Cd7 S6 Se2 Zn1 [P3m1] by WC => calculated band-gap energy 0.60 eV
tungsten diboride [R-3m] by rMS-RPBEl => DOS within ~0.2 eV of EF 0.297 states/eV per atom
Co3 Hf2 Mn1 [P63/mmc] by PBEsol+DMFT (remark: not the ground state) => calculated band-gap energy 0.00 eV
MnPtNi2 [P4/mmm] by HSE06 (remark: doubtful) => net magnetization 1.44 μB/atom
Ba4 Sr1 Te5 [R-3m] by PBEsol => enthalpy of formation -1.78 eV per atom
Hg3 Mg1 Se4 [Pmm2] by ωB97X => calculated band-gap energy 4.70 eV
Ni5 Si2 Y2 [P4/mmm] by r2SCAN => B0 134 GPa
Ag1 Au2 Sn4 [R-3m] by HSE03+SOC => calculated band-gap energy 0.00 eV
Be4 Se5 Te1 Zn2 [P3m1], +1% biaxial (0001) strain at constant perpendicular cell length by HSE06 => calculated band-gap energy 2.83 eV
M'-yttrium tantalate, +3.6% [010]/[001] shear strain by r2SCAN => calculated smallest direct gap 4.914 eV [measured: unstrained YTaO4 (C2/c): optical gap 5.0 eV (single crystal, absorption edge from Tauc plots of polarized transmittance)]
Co3 Cu3 Sn2 [Pmmm], under uniaxial strain of +2% in the [010] direction by BLYP => DOS within ~0.2 eV of EF 0.967 states/eV per atom, degree of spin polarisation around EF -45.34 %, maximum site-projected spin moment 0.824 μB
Cu2 Se4 Sn1 Sr1 [I-42m] by HSE06 => calculated band-gap energy 1.04 eV
Au1 Ta2 [C2/m] by r2SCAN => mass per unit volume 17.41 g/cm^3, average nearest-neighbor distance 2.789 Å, lattice constant a 10.52 Å, cell parameter along the b axis 3.435 Å, lattice parameter c 6.157 Å, β (conventional cell) 106.6 °
BaZrO3 [I4/mcm] by PBEsol => lattice constant a 5.899 Å, lattice parameter c 8.384 Å, mass per unit volume 6.295 g/cm^3, average nearest-neighbor distance 2.240 Å, shortest Zr–X distance (X any atom) 2.096 Å [measured: BaZrO3 (perovskite type, Pm-3m): density 6.232 g/cm³ (X-ray cell volume)]
Al1 Au1 Te2 [I-42d] by PET-OMat-S (machine-learned potential) => enthalpy of formation -0.30 eV per atom
AgIn5 [I4/mcm], at 1 GPa by r2SCAN => change in cell volume -1.970 %
Ba2 Sr1 Te3 [P-3m1] by HSE06 => enthalpy of formation -2.01 eV per atom
Co2 Er1 Zr1 [Fm-3m], +3% biaxial strain parallel to (110) by MACE-MPA-0 (machine-learned potential) => strain-induced change in total energy 13.65 meV per atom, average in-plane stress (tensile positive) 3.996 GPa
Ag1 Co1 Ti4 [P4/mmm] by mBEEF => enthalpy of formation -0.23 eV per atom
silicon pyrophosphate [P63/m], +2% biaxial strain parallel to (0001) by revTPSS (remark: doubtful) => harmonic average of the effective mass of holes over crystal directions 1.825 m_e
Ag1 C1 N1 Se1 [Pnnm], cell parameters taken from AgCNS by r2SCAN => harmonic average of the effective mass of holes over crystal directions 0.700 m_e, optical transition energy (median) 6.154 eV
BaPbAu2As2 [P-3m1], on the lattice of BaCaAu2As2 by HSE12s => calculated band-gap energy 0.00 eV
NbSn3S5Se3 [Cm], at 0.5 GPa by PBEsol => DOS within ~0.4 eV of EF 0.299 states/eV per atom
In5AlP4Sb2 [Pmm2] by PET-OMat-S (machine-learned potential) (remark: without LO-TO splitting) => highest phonon wavenumber at q = 0 (without LO–TO splitting) 342 cm^-1